crystal, space group, system, functional, remark, volume [Å³/atom], measured
AsGa₄N₃, "P3m1, trigonal", -, PBEsol, -, 13.7, -
cobalt phosphosulfide (CoPS), "Pmn2₁, orthorhombic", -2% uniaxial strain along [100], PET-OMat-S (machine-learned potential), -, 13.5, -
Pd₅Sr, "P6/mmm, hexagonal", -, r2SCAN+SOC, -, 18.6, volume = 18.66 Å³/atom (diffraction)
gallium arsenide (GaAs), "P6₃/mmc, hexagonal", -, PBEsol, -, 18.9, GaAs (F-43m): volume = 22.59 Å³/atom (diffraction)
Al₅P₃Se₃, "Pmm2, orthorhombic", -, rSCAN, -, 22.5, -
BaMgHg2Al2, P-3m1, -, PBEsol, -, 24.3, -
GeSi₃V₃W, "Pm, monoclinic", -, PBEsol, -, 13.6, -
ordered Sn₀.₂₅Si₀.₇₅, "P3m1, trigonal", at 1 GPa, GFN1-xTB (tight binding), -, 23.8, -
BiGaIn₄P₄, "Imm2, orthorhombic", -, SOGGA, -, 26.1, -
ZrSi2C3, Imm2, -3.6% biaxial strain in the (100) plane, r2SCAN-L, -, 11.5, -
Fe5Ni, P4/mmm, -3% uniaxial strain along [001], PBEsol, not the ground state, 10.9, -
CdSSe₂Zn₂, "Cm, monoclinic", -, r2SCAN, -, 23.4, -